{"formula": "cadmium indium tin phosphide CdIn2SnP4", "sg": "I-42m", "xc": "PBEsol+D3(BJ)", "enthalpy of formation [eV per atom]": -0.11}
{"formula": "Ca2CdBi2", "sg": "Cmc21", "xc": "PBEsol", "remark": "without LO-TO splitting", "highest-frequency Γ mode without LO–TO splitting [1/cm]": 219}
{"formula": "strontium palladium phosphide Sr2Pd5P2", "sg": "P4/mmm", "case": "Ca_Sr center (16-fold site), 1 in 8", "xc": "PET-OMat-S (machine-learned potential)", "substitutional energy [eV]": -0.23}
{"formula": "lithium iron lead oxide LiFePb2O6", "sg": "R3", "case": "V_O⁰ center (next to 1 Fe and 1 Li), 40-atom cell, from the pure elements", "xc": "PBEsol", "remark": "doubtful: the cell isn't fully relaxed", "formation energy [eV]": 1.52}
{"formula": "Nb-Ru-Fe-Pt compound NbRuFePt", "sg": "Pmmm", "case": "V_Ru⁰ center, 32-atom cell, from the pure elements", "xc": "r2SCAN", "formation energy [eV]": 1.92}
{"formula": "S3 Sb4 Se3", "sg": "Pmc21", "case": "free-standing 2D crystal, 2 layers", "xc": "GLLB-SC", "calculated smallest direct gap [eV]": 1.904, "experiment": "S3 Sb4 Se3 (alloy, Pnma): band gap = 1.33 eV (nanostructure, optical absorption)"}
{"formula": "Zn-Ga compound Zn3Ga5", "sg": "R-3m", "case": "Cd_Zn center, 1 in 12", "xc": "LDA", "remark": "doubtful: it includes the strain energy of another functional's geometry", "substitutional energy [eV]": 0.16}
{"formula": "cobalt thiogallate", "sg": "I-4", "xc": "ωB97X", "calculated widest gap in the density of states around EF [eV]": 7.542, "calculated electronic gap between occupied and empty levels [eV]": 7.542, "highest spin magnetic moment among all atomic sites [Bohr magnetons]": 2.542}
{"formula": "LiNbO3-type MgTiO3", "sg": "R3c", "case": "(11-20) surface, 10.1 Å film", "xc": "HSE06", "calculated bandgap energy [eV]": 4.55, "experiment": "bulk MgTiO3 (R-3): band gap = 3.7 eV (298 K)"}
{"formula": "Rh-Co compound RhCo4", "sg": "P-6m2", "xc": "r2SCAN", "density of states within about 0.4 eV of the Fermi energy [states/eV per atom]": 0.839, "spin polarization ratio near the Fermi energy [%]": -58.47, "highest spin magnetic moment among all atomic sites [Bohr magnetons]": 2.096}
{"formula": "Sr-Rh-Sn compound SrRhSn", "sg": "P4/nmm", "xc": "PET-OMAD-S (machine-learned potential)", "lowest zone-center optical phonon frequency (negative if imaginary) [1/cm]": 76.58}
{"formula": "YNiSn", "sg": "P31m", "case": "neutral Sn-on-Ni antisite (next to 6 Sn and 3 Y), 27-atom cell", "xc": "HSE06", "density of states within about 0.4 eV of the Fermi energy [states/eV per atom]": 0.274}
{"formula": "Pd3Se", "sg": "Cmcm", "case": "(100) surface, 7.7 Å film", "xc": "r2SCAN", "WF [eV]": 4.22}
{"formula": "hafnium palladium nickel silicide Hf2PdNiSi4", "sg": "Pm", "xc": "r2SCAN", "length of lattice vector a [Å]": 6.023, "length of lattice vector b [Å]": 3.033, "lattice constant c [Å]": 6.811}
{"formula": "scandium indium nitride ScIn2N3", "sg": "Immm", "case": "(010) surface, 4.6 Å film", "xc": "PBEsol", "surface energy σ [J m⁻²]": 0.93}
{"formula": "As2 B1 Ga1", "sg": "P3m1", "case": "N_As center (site 3 of 6), 1 in 24", "xc": "HSE06", "remark": "doubtful", "calculated widest gap in the density of states around EF [eV]": 0.555}